Calculated properties

As measured, unstrained PdSe2 (Pbca) has a volume of 21.20 Å³/atom (diffraction).
Q: What does PET-OMAD-S (machine-learned potential) give for palladium diselenide in Pa-3, No. 205 (-1.5% biaxial strain in the (110) plane)?
A: The volume per atom is 19 Å³/atom.

Q: What does GGA-PBE give for VScC2 in R-3m, No. 166?
A: The volume per atom is 11 Å³/atom.